Calculated properties

We ran GGA-PBEsol on Li4CoF7 (space group #216) and found that its net magnetization is 0.3 μ_B/atom.

We ran LAK on Heusler TiCo2Sn (space group Fm-3m) (at 3 GPa) and found that its net magnetization is 0.5 μ_B/atom. Experiment gives TiCo2Sn (Fm-3m) at ambient pressure a saturation moment per atom of 0.5275 μB.

When In2CoF4 (space group #139) is calculated with GGA-PBEsol, the net magnetization is 0.4 μ_B/atom.

We ran GGA-PBEsol on MnCoF4 (space group #65) (-0.8% [100] uniaxial strain) and found that its net magnetization is 0.3 μ_B/atom.